crystal; symmetry; case; method; calculated band gap [eV]; experiment
InGaAl5PAs6; Cm, No. 8; -; PBE; 1.12; -
Sr4Hf2ZrTiO12; P4/m, No. 83; -; PBE; 2.80; -
In2Al3As5(11-20) surface; R3m, No. 160; d_slab = 4.1 Å; PBEsol; 1.72; -
Al2PAs; P3m1, No. 156; -; PBEsol; 1.59; -
ZB InAs(110) surface; -; d_slab = 4.3 Å; HSE06; 2.18; bulk InAs (zincblende, F-43m): band gap = 0.36 eV (298 K)
In2SeS(100) surface; Pmn2_1, No. 31; d_slab = 4.1 Å; HSE06@PBE; 1.70; -
Na3HF2(001) surface; C2/m, No. 12; d_slab = 12.7 Å; HSE06@PBE; 4.73; -
HfZrSn2S8; Pm, No. 6; -; LDA; 0.71; -
HfW2ZrSi4; Pm, No. 6; -; r²SCAN; 0.00; -
BN; P-6m2, No. 187; two-dimensional crystal, N = 2 layers; PBEsol; 4.38; BN (P-6m2): optical gap = 6.15 eV (nanostructure, 1 layer, 4 K, deep-UV reflectance contrast)
HfZr2S6; C2/m, No. 12; two-dimensional crystal, N = 2 layers; GLLB-SC; 2.14; -
AlGaO3; R3c, No. 161; -; MS2; 4.21; AlGaO3 (alloy, R-3c): band gap = 6.45 eV (film, XPS energy-loss onset)